1. cubic C4H12Br4FeAs (F-43m), under 3 GPa pressure: mBEEF (remark: doubtful) electron band mass 6.79 m0
2. K2NiF4-type calcium orthogermanate, -0.75% isotropic strain within the (001) plane: PBEsol electron band mass 0.44 m0
3. 8H-silicon carbide (P63mc), -1.6% isotropic strain within the (11-20) plane: HSE06 a-axis lattice constant 3.040 Å, c 19.77 Å, D_calc 3.330 g/cc, avg. NN distance rNN 1.859 Å, distance from carbon to the closest atom in its first coordination shell 1.859 Å, d_max from C to its first coordination shell 1.873 Å [experiment: unstrained SiC (8H1 (ccch stacking), P63mc): a = 3.079, c = 20.147 Å; unstrained SiC (phase not stated): density = 3.21 g/cm³ (pore-free)]
4. LaFeO3 (R-3c), spins up-up-down-down: r2SCAN calculated band gap Eg 1.11 eV
5. tetragonal CClN (I4mm), under 4 GPa pressure: r²SCAN+D3(BJ) (remark: without LO-TO splitting) ω_max(Γ) 2265 cm⁻¹ [experiment: CClN (Pmmn) at ambient pressure: highest zone-centre phonon = 2210 cm⁻¹ (polycrystal, 78 K, Raman)]
6. trigonal O6S2Sn (P-3m1): HSE06+D3(BJ) strong-absorption edge at α = 10 × 10⁴ cm⁻¹ 4.615 eV, reflectance (589 nm) 7.728 %, RI at 589 nm 1.770, extinction coefficient k at 589 nm 0.000, RI at 193 nm 1.572, extinction coefficient k at 193 nm 0.168
7. monoclinic As2Ca4CdMgP2 (Cm): SCAN calculated band gap Eg 1.66 eV
8. Pt2AgSn4 (R-3m): OFR2 E_form -0.37 eV/atom
9. rhombohedral BiLiO6Sc2 (R3), ordered, space group R3, 100% unlike pairs: HSE06 cell volume per atom 12.1 Å3/atom
10. trigonal Mg2PbSe2SnTe2 (P3m1), -1% isotropic strain within the (0001) plane: r2SCAN strong-absorption edge at α = 10 × 10⁴ cm⁻¹ 2.340 eV, reflectance (589 nm) 31.89 %, RI at 589 nm 3.590, extinction coefficient k at 589 nm 0.118, RI at 193 nm 1.655, extinction coefficient k at 193 nm 1.612
11. rhombohedral Co4NiS8V (R3m), +1% isotropic strain within the (0001) plane: r²SCAN+rVV10 net spin moment 0.21 μ_B/atom
12. LaAsS4 (I41/a): r2SCAN calculated band gap Eg 0.69 eV
13. cubic CoNiTaTi (F-43m): BLYP near-Fermi-level density of states (DOS, window half-width ≈ 0.2 eV) 1.259 states/eV per atom, mean Fermi velocity ⟨vF⟩ 2.700 10⁵ m/s, spin polarization P close to the Fermi level 16.33 %, maximum local spin moment 0.929 μ_B
14. tetragonal selenium (P42/mnm), under 4 GPa pressure: rev-vdW-DF2 calculated band gap Eg 0.00 eV [experiment: Se (P3121) at ambient pressure: band gap = 1.81 eV]
15. trigonal SSe3Sn2 (P3m1): rev-vdW-DF2 (remark: doubtful: it relaxed to a cell whose proportions differ from the given one's by over 8%) cell volume per atom 24.3 Å3/atom
16. triclinic Hf4NbSe6Te6V (P1): rVV10 spin polarization P close to the Fermi level 30.93 %
17. stannite-type copper cadmium tin sulfide, +0.5% strain applied along the [110] axis: SCAN0 calculated smallest direct gap 2.005 eV [experiment: unstrained Cu2CdSnS4 (stannite, I-42m): band gap = 1.29 eV (direct)]
18. MnGe (P213), spins up-up-down-down: r2SCAN (remark: doubtful) cell volume per atom 14.4 Å3/atom
19. orthorhombic CGe5Si4 (Imm2), +0.5% isotropic strain within the (001) plane: GFN1-xTB (tight binding) cell volume per atom 20.3 Å3/atom
20. tetragonal CoGeMn2 (P4/mmm): rVV10 minimum optical phonon frequency ω_min at the Γ point (imaginary modes negative) 181.8 cm⁻¹
21. monoclinic CrN2Ti (Pm), with the lattice vectors of CrWN2: r2SCAN near-Fermi-level density of states (DOS, window half-width ≈ 0.4 eV) 0.263 states/eV per atom, spin polarization P close to the Fermi level 5.70 %, maximum local spin moment 2.492 μ_B
22. ZrTa3O6 (R-3): HSE06 calculated band gap Eg 2.01 eV
23. tetragonal As2MnSr (I4/mmm), under 1.5 GPa pressure: WC net spin moment 0.00 μ_B/atom
24. hcp copper, +1.5% isotropic strain within the (0001) plane: ADP (force field) (remark: without LO-TO splitting) ω_max(Γ) 265 cm⁻¹
25. tetragonal PSc5Se4 (I4/m), +0.8% strain applied along the [100] axis: r2SCAN near-Fermi-level density of states (DOS, window half-width ≈ 0.2 eV) 0.465 states/eV per atom, energy relative to the unstrained structure 0.482 meV/atom, axial stress under uniaxial loading (tensile positive) 1.032 GPa
26. epsilon-Ti2N (P42/mnm), -4.5% uniaxial strain along [001], other dimensions held: AM05 calculated band gap Eg 0.00 eV
27. orthorhombic CdO4SnZn (Pmma), uniaxial ε_[001] = -3%, ε⊥ = 0: PBEsol electron band mass 0.17 m0
28. monoclinic AsBiTe3 (C2/m): HSE06+D3(BJ) E_form -0.09 eV/atom
29. trigonal Ir7Ni2Rh (P3m1): MACE-MPA-0 (machine-learned potential) cell volume per atom 13.8 Å3/atom
30. cubic Ag3AsSe4 (P-43m): SG4 E_form 0.03 eV/atom
31. cubic CuNi2Pb (Fm-3m): PET-OMat-S (machine-learned potential) minimum optical phonon frequency ω_min at the Γ point (imaginary modes negative) 130.1 cm⁻¹
32. orthorhombic carbon tetrachloride (Fdd2): r²SCAN+D3(BJ) mh* (harmonic average over directions) 3.879 m0